{"formula": "CrFeCo2", "sg": "I-4m2", "case": "(100) surface, 3.5 Å film", "xc": "DFT-PBEsol", "net magnetization [μB per atom]": 2.43}
{"formula": "Cr₃CAs", "sg": "Cmcm", "xc": "DFT-PBEsol", "remark": "not the ground state; doubtful: it relaxed to a cell whose proportions differ from the given one's by over 8%", "net magnetization [μB per atom]": 0.16}
{"formula": "Fe2CoPtB2", "sg": "Fmm2", "xc": "DFT-HSE06", "net magnetization [μB per atom]": 1.15}
{"formula": "Rb₃CrH₆", "sg": "Fm3̄m", "case": "(110) slab, slab thickness = 6.2 Å", "xc": "r2SCAN+rVV10", "net magnetization [μB per atom]": 0.30}
{"formula": "V3S4", "sg": "C2/m", "xc": "DFT-PBEsol", "remark": "not the ground state", "net magnetization [μB per atom]": 0.25}
{"formula": "Pt₄Ni₃Ga", "sg": "I4/mmm", "case": "(100) slab, slab thickness = 7.7 Å", "xc": "DFT-HSE06", "remark": "doubtful: the cells may be in different spin or electronic states, so their differences needn't come from the stated change", "net magnetization [μB per atom]": 0.53}
{"formula": "MnFe2Ge", "sg": "F-43m", "xc": "DFT (LDA)", "net magnetization [μB per atom]": 0.73, "expt.": "MnFe2Ge (hexagonal DO19, P63/mmc): saturation moment per atom 1.255 μB (5 K, vibrating sample magnetometry)"}
{"formula": "ScInMnSe₃", "sg": "Cmcm", "case": "(110) slab, slab thickness = 3.7 Å", "xc": "DFT-PBEsol", "remark": "not the ground state", "net magnetization [μB per atom]": 0.80}
{"formula": "LiAgMn₂TiSe₆", "sg": "P312", "xc": "DFT-PBEsol", "net magnetization [μB per atom]": 0.64}
{"formula": "Fe₃Pd₄Ni₂", "sg": "C2/m", "xc": "DFT-r2SCAN", "net magnetization [μB per atom]": 1.37}
{"formula": "NbFeGe", "sg": "Pnma", "case": "(001) slab, slab thickness = 10.5 Å", "xc": "PBEsol+SOC", "net magnetization [μB per atom]": 0.74}
{"formula": "Na₂Fe₂OSe₂", "sg": "I4/mmm", "xc": "HSE12s", "net magnetization [μB per atom]": 1.14}
{"formula": "VOF", "sg": "P41212", "case": "(001) surface, 12.1 Å film", "xc": "DFT-PBEsol", "net magnetization [μB per atom]": 0.67}
{"formula": "FeCr₂Se₄", "sg": "C2/m", "xc": "DFT-r2SCAN", "net magnetization [μB per atom]": 1.16}
{"formula": "V₂FeNiSn₂", "sg": "I4̄2d", "case": "(110) slab, slab thickness = 8.1 Å", "xc": "DFT-PBEsol", "remark": "doubtful", "net magnetization [μB per atom]": 0.19}
{"formula": "Mn₂HfWO₈", "sg": "Cmmm", "xc": "DFT-HSE06", "remark": "not the ground state", "net magnetization [μB per atom]": 0.67}